First-principles data

Al6TaTi (space group No. 123) | DFT-PBE | unit-cell edge length a: 3.844 Å | c-axis length: 8.616 Å
ordered Mg0.25Zn0.75Te (space group No. 215), Ga_Zn center, Ga doping level: 8.33% | DFT-PBE | unit-cell edge length a: 6.294 Å | avg. dopant–NN distance (4 neighbors): 2.812 Å | ΔV/V (per-atom volumes): 1.399 %
monoclinic zirconium dioxide, Y_Zr center, 1/8 substitution | optB88-vdW+U | calculated width of the largest electronic gap close to EF: 3.876 eV | calculated E_LUMO − E_HOMO: 0.000 eV; vs experimental value: undoped ZrO2 (P21/c): band gap = 5.5 eV
Pb3La5Cl (space group No. 193), Si_Pb center, 1/12 substitution | DFT-r2SCAN | substitutional energy: 0.5 eV
IrAl (space group No. 166), (11-20) slab, 5.6 Å slab | DFT (LDA) (remark: doubtful) | DOS near EF (about ±0.2 eV): 0.898 states/eV per atom
ordered GaAs0.5Sb0.5 (space group No. 160), Si_Sb center (site 2 of 2), 1/8 substitution | DFT (LDA) | DOS near EF (about ±0.4 eV): 0.123 states/eV per atom
H2CdO2 (space group P-3m1), P substituting for O, under -1.6% of biaxial strain in the (0001) plane (on the ordered crystal's own axes), 1 in 12 | PBE+D3(BJ) | substitutional energy: 4.9 eV
Mo2W (space group No. 69), (0 1 0) slab, 6.7 Å slab | DFT-PBEsol | WF: 4.9 eV